Computed values

Task: estimate the r2SCAN result for Hg3 Se2 Te1 (Imm2) (remark: without LO-TO splitting).
Answer: highest optical phonon frequency at Γ 170 cm-1

Task: estimate the PBEsol result for Fe3 Ge2 Sn1 (P6/mmm) (uniaxial [11-20] strain of -1.5%, laterally clamped).
Answer: net spin moment 0.56 μB/atom

Q: What does r2SCAN give for B19 WIr (Pmma) ((100)-plane biaxial strain: -0.75%)?
A: The calculated E_g is 0.00 eV.

Task: estimate the PBEsol result for Ba4 Se1 Te3 (Pmmm) (at 4.5 gigapascals) (remark: doubtful).
Answer: total (electronic + ionic) dielectric constant 12.5

Task: estimate the rev-vdW-DF2 result for P1 Rh1 (Cmcm).
Answer: calculated E_g 0.00 eV
Measurements on P1 Rh1 (phase not stated) find a band gap of 0 eV (a metal, no gap).

Q: What does r2SCAN give for Bi2 Ca1 O6 Zr1 (R3) (at 1.5 gigapascals) (remark: without LO-TO splitting)?
A: The highest optical phonon frequency at Γ is 652 cm-1.

Task: estimate the HSE06 result for As3 Ga4 In1 P2 (R3m) ((0001)-plane biaxial strain: +2.4%, cell clamped out of plane).
Answer: average distance from each atom to its closest neighbor 2.449 angstrom, smallest first-neighbour distance of arsenic 2.478 angstrom and maximum distance from As to its first-shell neighbors 2.660 angstrom

Task: estimate the PBEsol result for Cs1 H2 K1 S2 (Pm) ((100)-plane biaxial strain: -1%).
Answer: average volume per atom 26.3 A^3/atom

Q: What does r2SCAN give for Lu2 S7 Si2 (C2/m)?
A: The calculated minimum vertical band gap is 2.418 eV.

Q: What does r2SCAN give for cubic GaAs?
A: The average volume per atom is 22.8 A^3/atom.
Experimentally, it has a volume of 22.59 Å³/atom (diffraction).

Q: What does PBEsol give for Cu2 Gd2 Ge1 Sn1 (P-6m2)?
A: The net spin moment is 2.35 μB/atom.

Task: estimate the MACE-MPA-0 (machine-learned potential) result for Ag1 Cu4 Sr1 (R3m).
Answer: enthalpy of formation 0.03 eV atom⁻¹

Task: estimate the HSE12s result for Cd1 Hf3 N4 (Pm-3m).
Answer: average volume per atom 11.9 A^3/atom

Task: estimate the rSCAN result for Hf2NbSb (P4/mmm).
Answer: calculated E_g 0.00 eV

Task: estimate the optB88-vdW+SOC result for Fe1 In1 La2 O6 (R-3) (lattice parameters set to La2GaFeO6 values).
Answer: density of states within about 0.2 eV of the Fermi energy 0.613 states/eV per atom, largest on-site spin moment 0.899 μB and highest atom-resolved orbital moment m_L in absolute value 0.192 μB

Q: What does HSE06 give for Ca2 O5 W1 (C2)?
A: The calculated E_g is 5.04 eV.

Q: What does PET-OMat-S (machine-learned potential) give for Ag1 Pd1 Zn3 (C2/c) (lattice parameters set to Ni3PdAg values)?
A: The lowest optical phonon frequency at Γ (imaginary shown as negative) is 56.96 cm-1.

Task: estimate the r2SCAN result for O1 Ra2 Rb2 S2 (Cm).
Answer: average electron effective mass 0.43 m_0

Task: estimate the SevenNet-0 (machine-learned potential) result for Au (Fm-3m).
Answer: average volume per atom 18.1 A^3/atom
As measured, it has a volume of 16.96 Å³/atom (diffraction).

Q: What does r²SCAN+D3(BJ) give for Hf1 S4 Ti1 (P-6m2) (remark: doubtful: the gap is so narrow that the bands may be crossed or inverted)?
A: The calculated E_g is 0.10 eV.

Q: What does r2SCAN give for Al1 Ga1 Te5 (I-4)?
A: The cell parameter a is 8.173 angstrom, the c-axis lattice parameter is 6.917 angstrom, the mass density is 5.281 g/cm³ and the average distance from each atom to its closest neighbor is 2.706 angstrom.

Q: What does PET-OMat-S (machine-learned potential) give for Ca2 Pd1 Zn2 (Immm)?
A: The compression modulus is 49 GPa.

Q: What does r²SCAN+rVV10 give for B1 Ni1 Rh2 Y1 (P4/mmm)?
A: The calculated E_g is 0.00 eV.

Q: What does HSE03 give for Mg1 Se2 Zn1 (P-4m2)?
A: The calculated minimum vertical band gap is 2.664 eV.